Computed values

We ran DFT (r2SCAN) on indium vanadate (I41/amd) and found that its computed electronic band gap is 3.01 eV.
We ran BEEF-vdW on Ga3CoCr6 (P4/mmm) and found that its computed electronic band gap is 0.00 eV.
When Mn2SrGe (P4/nmm) is calculated with DFT (r2SCAN), the computed electronic band gap is 0.00 eV.
When BaGe2NbN5 (P21/c) is calculated with DFT (r2SCAN), the computed electronic band gap is 2.83 eV.
We ran GW (G₀W₀@r²SCAN) on Na21CaZr12O37N (Cm) and found that its computed electronic band gap is 5.27 eV.
We ran DFT (r2SCAN) on Co8Mn3Ti5Li8Ge8 (I-43m) and found that its computed electronic band gap is 0.00 eV.
We ran r²SCAN+rVV10 on Au2HfS3 (P-1) and found that its computed electronic band gap is 0.00 eV.
When MoTi5C2N4 (R3m) is calculated with DFT (r2SCAN), the computed electronic band gap is 0.00 eV.
When MgLiNaS2 (P3m1) is calculated with hybrid DFT (HSE06), the computed electronic band gap is 3.98 eV.
When Co2ClF3 (P-1) is calculated with r²SCAN+U+rVV10, the computed electronic band gap is 2.70 eV.
When PtSr3N2S2 (P4/mmm) is calculated with DFT (r2SCAN), the computed electronic band gap is 0.90 eV.
When Ti5As2 (Cmmm) is calculated with r²SCAN+rVV10, the computed electronic band gap is 0.00 eV.
Experimentally, DyVO4 (I41/amd) has a band gap of 3.65 eV (powder, diffuse reflectance). When dysprosium vanadate (Cmc21) is calculated with hybrid DFT (HSE06) (remark: 4f levels left out), the computed electronic band gap is 3.32 eV.
We ran hybrid DFT (HSE06) on Y11Sb5O28 (Pm) and found that its computed electronic band gap is 3.71 eV.
When K8SrCaW4ReO24As (R3) is calculated with GW (G₀W₀@r²SCAN), the computed electronic band gap is 5.94 eV.
We ran hybrid DFT (HSE06) on ZnAg2SiO4 (Pc) and found that its computed electronic band gap is 2.24 eV.
We ran DFT (r2SCAN) on PbTl5Si3 (Cmce) and found that its computed electronic band gap is 0.00 eV.
When TcGaLaO5 (Pbam) is calculated with hybrid DFT (HSE06), the computed electronic band gap is 3.20 eV.
When SbB2O6C (P63/mmc) is calculated with r²SCAN+rVV10, the computed electronic band gap is 1.15 eV.
When HfAg2O3 (P212121) is calculated with DFT (r2SCAN), the computed electronic band gap is 1.63 eV.
Measurements on Y2O3 (Ia-3) find a band gap of 5.5 eV. When A-type yttrium oxide is calculated with DD-r²SCANH with spin-orbit coupling, the computed electronic band gap is 6.77 eV.
When GaMn2Zn2BiTe4 (Pmn21) is calculated with hybrid DFT (HSE06), the computed electronic band gap is 1.44 eV.
We ran DFT (r2SCAN) on Ca5GeP2 (I4/mcm) and found that its computed electronic band gap is 0.00 eV.
We ran DFT (r2SCAN) on BiPbCs (Cmc21) (spin polarization neglected) and found that its computed electronic band gap is 0.46 eV.